First-principles data

Compound & Symmetry & Case & Method & Remark & Result & experiment \\
\hline
BeTe$_{2}$ & #205 & - & PBE & doubtful & G$_{H}$ 26.81 GPa; VRH-averaged elastic modulus E 69.02 GPa; elastic stiffness constant C$_{11}$ 70.73 GPa; elastic stiffness constant C$_{12}$ 45.68 GPa; elastic stiffness constant C$_{44}$ 44.37 GPa; ν (Hill average) 0.287 & - \\
CdNb2Se6 & P42/mnm & - & SevenNet-0 (machine-learned potential) & - & mean atomic volume 26.2 A^3/atom & - \\
GeO$_{8}$Si$_{3}$ & #12 & - & HSE06@PBE & - & calculated direct gap E$_{g}$,dir 5.759 eV & - \\
Al$_{3}$N$_{6}$Sc$_{2}$Y & #38 & - & r2SCAN & - & calculated direct gap E$_{g}$,dir 1.469 eV & - \\
AsLi$_{6}$O$_{8}$P & #195 & - & LDA & - & CBM effective mass 0.63 m_0 & - \\
tetragonal copper(I) sulfide & - & under uniaxial strain of -1% in the [110] direction & PET-OMat-S (machine-learned potential) & without LO-TO splitting & highest optical phonon frequency at Γ 312 cm^-1 & - \\
CoGe$_{2}$HfSi$_{2}$ & #160 & - & PBE & - & lattice parameter a 3.749 Å; cell length c 24.26 Å; calculated density 7.404 g/cc; mean NN distance 2.407 Å; shortest Si–neighbor distance in the first coordination shell 2.239 Å; distance from silicon to the furthest atom in its first coordination sphere 2.725 Å & - \\
CoLu$_{4}$Ni$_{2}$ & #147 & - & PBE & - & total magnetic moment per atom 0.00 μ_B/atom & - \\
simple cubic antimony & - & initial space group: Pm-3m & PET-MAD-S 1.6 (machine-learned potential) & - & bulk modulus 53 GPa & Sb (R-3m): bulk modulus 38.3 GPa (298 K) \\
AlInN$_{5}$Sc$_{3}$ & #8 & lattice fixed to that of Sc$_{3}$GaAlN$_{5}$ & PBEsol & - & wavenumber of the lowest-lying optical phonon at the Brillouin zone centre (negative if imaginary) 146.7 cm^-1; one-third of the trace of the high-frequency dielectric tensor 9.009; n$_{∞}$ (orientational average) 3.002 & - \\
BaPd2Sb2 & P4/mmm & - & PET-OMat-S (machine-learned potential) & - & G$_{H}$ 24.90 GPa; VRH-averaged elastic modulus E 65.09 GPa; elastic stiffness constant C$_{11}$ 107.4 GPa; elastic stiffness constant C$_{12}$ 36.95 GPa; elastic stiffness constant C$_{13}$ 37.88 GPa; elastic stiffness constant C$_{33}$ 74.03 GPa & - \\
CHf$_{2}$N$_{2}$V & #156 & - & PET-OMAD-S (machine-learned potential) & - & formation energy per atom -1.42 eV/atom & - \\
Ta3NbO10 & Pm & -1.2% biaxial strain in the (001) plane & PBEsol & - & mean atomic volume 13.7 A^3/atom & - \\
Co & Fm-3m & - & MACE-MPA-0 (machine-learned potential) & - & bulk modulus 206 GPa & bulk modulus 182 GPa (300 K) \\
zinc metastannate & #155 & - & B3LYP & - & calculated direct gap E$_{g}$,dir 3.325 eV & ZnSnO3 (R-3): band gap 3.7 eV (powder, optical absorption) \\
rhombohedral chromium(III) chloride & - & -2.25% [11$\bar{2}$0] uniaxial strain, lateral dimensions fixed & vdW-DF-C09 & - & calculated bandgap energy 1.55 eV & unstrained CrCl3 (R-3): optical gap 1.76 eV (single crystal, low-temperature absorbance) \\
Ba$_{3}$HfO$_{9}$Ti$_{2}$ & #99 & - & r2SCAN & - & mean atomic volume 13.4 A^3/atom & - \\
ZrN & P63/mmc & - & LDA & - & mean atomic volume 11.7 A^3/atom & ZrN (Fm-3m): volume 11.99 Å³/atom (diffraction) \\
Mg$_{7}$O$_{8}$Zn & #65 & under uniaxial strain of -1.5% in the [100] direction & rigid-ion Morse (force field) & - & strain energy 1.785 meV per atom; uniaxial stress (+ tensile, − compressive) -4.068 GPa & - \\
GePt$_{2}$Si & #11 & - & PBEsol & - & mean atomic volume 15.5 A^3/atom & - \\
IrNiRuSi$_{6}$ & #156 & - & PBEsol & doubtful: it includes the strain energy of another functional's geometry & formation energy per atom -0.43 eV/atom & - \\
KLiTe$_{2}$ & #194 & at a pressure of 2 GPa & PET-OMAD-S (machine-learned potential) & - & mean atomic volume 30.8 A^3/atom & - \\
Mg$_{3}$SSe$_{2}$ & #36 & - & HSE06@PBE & - & calculated direct gap E$_{g}$,dir 3.802 eV & - \\
Sr2MgWO6 & I4/m & -3.6% biaxial strain in the (001) plane & GLLB-SC & doubtful & CBM effective mass 1.89 m_0 & - \\
NbO$_{8}$Ti$_{3}$ & #186 & - & PBEsol & - & calculated density 4.351 g/cc; mean NN distance 1.951 Å; lattice parameter a 5.896 Å; cell length c 9.242 Å; minimum distance from Nb to any other atom 1.957 Å & - \\
Al$_{2}$Pd & #225 & - & PBE & - & bulk modulus 110 GPa & - \\
Pb$_{5}$SeTe$_{4}$ & #166 & -4.5% [11$\bar{2}$0] uniaxial strain, lateral dimensions fixed & PBEsol & doubtful: the gap is so narrow that the bands may be crossed or inverted & calculated direct gap E$_{g}$,dir 0.343 eV & - \\
BiLi$_{2}$NbO$_{6}$ & #146 & -1.5% (0001) biaxial strain & HSE06@PBE & - & calculated bandgap energy 2.99 eV & - \\
MgCl2 & P42/mnm & -1% biaxial strain in the (001) plane & SCAN & - & hole conductivity effective mass (directional harmonic mean) 1.422 m_0; strain energy 1.194 meV per atom; average in-plane normal stress (+ tensile, − compressive) -0.821 GPa & - \\
O$_{6}$Pb$_{2}$SnZr & #38 & -1.5% (100) biaxial strain & PBE & - & hole conductivity effective mass (directional harmonic mean) 0.558 m_0 & - \\
trirutile-type nickel tantalate & - & opposite spins on successive (001) layers & LDA & - & total magnetic moment per atom 0.00 μ_B/atom & - \\
carbon dioxide & #198 & - & HSE06@PBE & - & calculated bandgap energy 6.06 eV & - \\